GGA-PBE run on TaMoTe4 in #10 (remark: doubtful: it includes the strain energy of another functional's geometry) finished: formation energy = -0.17 eV/atom
GGA-PBE run on CaSrTi2O6 in #99, ε_biax = -3% in the (001) plane finished: electron effective mass = 0.78 m_e
PBE+D3 run on indium(II) telluride in #12 (remark: doubtful: it relaxed to a cell whose proportions differ from the given one's by over 8%) finished: calculated band gap = 0.05 eV [experiment: InTe (I4/mcm): band gap 0.22 eV (polycrystal, optical absorption)]
GGA-PBEsol run on WNb6 in #69, +2.4% axial strain in the [100] direction finished: lattice constant a = 3.323 Å, lattice constant b = 4.482 Å, lattice constant c = 32.49 Å, density = 10.17 g/cm³, mean distance to the nearest neighbour = 2.787 Å, shortest distance from W to its first shell of neighbours = 2.784 Å
GGA-PBE run on ScIn2AlO6 in #146 finished: volume = 11.7 Å³/atom
PET-OMat-S (machine-learned potential) run on Na3TaNb2O9 in P-3m1, at 5 GPa finished: volume = 12.5 Å³/atom
GGA-PBEsol run on stannite copper cadmium tin selenide in #121 finished: volume = 24.1 Å³/atom [experiment: volume 24.26 Å³/atom (diffraction)]
GGA-PBE run on ZrSc5N6 in #12 finished: mean distance from the Sc site to its 6 nearest neighbours = 2.267 Å
PET-OMat-S (machine-learned potential) run on NaCl-type sodium iodide, ε_biax = +1.6% in the (110) plane finished: energy relative to the unstrained cell = 1.634 meV/atom, mean in-plane stress, positive in tension = 0.453 GPa
r²SCAN run on LiYHf2O6 in #123 (remark: doubtful: it includes the strain energy of another functional's geometry) finished: formation energy = -3.43 eV/atom
GGA-PBEsol run on Co2GeS2Se in #4, ε_biax = +1.2% in the (010) plane finished: lattice constant a = 5.588 Å, lattice constant b = 5.495 Å, lattice constant c = 5.596 Å, density = 6.450 g/cm³, mean distance to the nearest neighbour = 2.260 Å, shortest distance from Se to its first shell of neighbours = 2.344 Å
PET-MAD-S 1.6 (machine-learned potential) run on In2PAs in #122 (remark: without LO-TO splitting) finished: highest zone-center phonon = 314 cm-1
PET-OMat-S (machine-learned potential) run on Nb3CP2 in #155 finished: bulk modulus = 199 GPa
GGA-PBEsol run on HfGeSi2O8 in #119, ε_biax = -3% in the (001) plane finished: lattice constant a = 6.201 Å, lattice constant c = 6.146 Å, density = 6.116 g/cm³, mean distance to the nearest neighbour = 1.690 Å, shortest distance from Hf to its first shell of neighbours = 1.991 Å, longest distance from Hf to its first shell of neighbours = 2.292 Å
LDA run on B2 LaHg finished: volume = 27.5 Å³/atom [experiment: volume 28.85 Å³/atom (diffraction)]
GGA-PBEsol run on sodalite-type magnesium monoxide finished: volume = 14.5 Å³/atom [experiment: MgO (Fm-3m): volume 9.34 Å³/atom (300 K, diffraction)]
MACE-MPA-0 (machine-learned potential) run on Hg2Zn5S6Se in #160 finished: volume = 22.4 Å³/atom
MACE-MPA-0 (machine-learned potential) run on vanadium difluoride in #136, ε_biax = -0.5% in the (001) plane (remark: without LO-TO splitting) finished: highest zone-center phonon = 429 cm-1
r²SCAN run on W2MoPd3Si3 in #107 finished: density of states within about 0.2 eV of the Fermi level = 0.820 states/eV per atom
r2SCAN+rVV10 run on Pb8SSe4Te3 in #6 finished: formation energy = -0.59 eV/atom
bond-order (force field) run on ZnTe in F-43m finished: shear modulus (Hill average) = 20.99 GPa, Young's modulus (Hill average) = 56.24 GPa, elastic constant C11 = 78.29 GPa, elastic constant C12 = 48.36 GPa, elastic constant C44 = 26.34 GPa [experiment: shear modulus 23.5 GPa, Young's modulus 60 GPa (polycrystal, 298 K), C11 71.3 GPa (300 K), C12 40.8 GPa (zincblende, 298 K), C44 31.15 GPa (cubic, single crystal, 298 K)]
revPBE run on ScNbSi2 in Pmc21 finished: density of states within about 0.2 eV of the Fermi level = 0.265 states/eV per atom
GGA-PBE run on Au3In2Sb in #12 finished: density of states within about 0.2 eV of the Fermi level = 0.355 states/eV per atom
CHGNet 0.3.0 (machine-learned potential) run on PbFCl-type BaFI finished: volume = 30.7 Å³/atom [experiment: volume 28.74 Å³/atom (diffraction)]